Simulation summary

| Crystal | Symmetry | System | experimental value | Theory | Mean atomic volume [A^3/atom] |
|---|---|---|---|---|---|
| Ta2V3Fe | R-3m | - | - | r²SCAN+rVV10 | 14.2 |
| Al5P4As | Imm2 | - | - | r2SCAN | 21.0 |
| tetragonal BaMg<sub>2</sub>Ge<sub>2</sub> | I4/mmm | - | volume 24.71 Å³/atom (diffraction) | PET-OMat-S (machine-learned potential) | 25.2 |
| Ti2Pt3 | C2/m | - | - | PBEsol | 15.1 |
| Y2Pt2Au | Immm | - | - | HSE06 | 21.3 |
| 8H-carborundum | - | under uniaxial strain of +3% in the [1-100] direction | unstrained SiC (8-layer polytype, P63mc): volume 10.34 Å³/atom (diffraction) | Tersoff (force field) | 10.6 |
| monoclinic SnZrS<sub>3</sub>Se | Cm | - | - | HSE06+D3(BJ) | 22.5 |
| Al$_{2}$GaInP$_{4}$ | Amm2, orthorhombic | - | - | PET-OMAD-S (machine-learned potential) | 21.5 |
| PbSnS2 | Amm2 | - | - | SCAN+rVV10 | 24.8 |
| orthorhombic LiZnAs (lithium zinc arsenide) | Cmc2<sub>1</sub> | - | - | MACE-MPA-0+D3(BJ) (machine-learned potential) | 16.3 |
| tetragonal Ca<sub>3</sub>Zn<sub>2</sub>Ga | P4/mmm | ε<sub>biax</sub> = -0.5% in the (100) plane | - | HSE06 | 25.2 |
| MnCo4Pd | P2/m | - | - | r²SCAN+rVV10 | 12.0 |
| rhombohedral PdAg<sub>2</sub>Sn<sub>4</sub> | R-3m | - | - | LDA | 22.2 |
| orthorhombic BaSr<sub>2</sub>CaTe<sub>4</sub> | Cmmm | - | - | PET-OMat-S (machine-learned potential) | 38.2 |
| tetragonal CsRbCaI<sub>4</sub> | I4mm | - | - | LDA | 45.0 |
| hexagonal Rb<sub>2</sub>CdZnP<sub>2</sub> | P-6m2 | - | - | PBEsol0 | 27.5 |
| cubic Cu<sub>3</sub>AsSe<sub>4</sub> | P-43m | at 0.5 gigapascals | - | PBEsol | 20.9 |
| tetragonal TaTiNb<sub>4</sub>Si<sub>4</sub> | P4/m | ε<sub>biax</sub> = +1% in the (001) plane | - | SOGGA | 15.5 |
| NaCaP | F-43m | - | - | PBEsol | 25.2 |
| Pt5Cu4 | I4/mmm | - | - | r²SCAN+rVV10+SOC | 13.6 |
| monoclinic V<sub>2</sub>WO<sub>8</sub> | Cm | - | - | MS-PBEl | 13.8 |
| tetragonal MgZnSe<sub>2</sub> | P-4m2 | at 2 gigapascals | - | WC | 23.4 |
| rhombohedral MgAgI<sub>3</sub> | R-3 | - | - | PET-MAD-S 1.6 (machine-learned potential) | 34.6 |
| rhombohedral Mg<sub>5</sub>ZnS<sub>3</sub>Se<sub>3</sub> | R3 | - | - | r²SCAN+rVV10+SOC | 23.6 |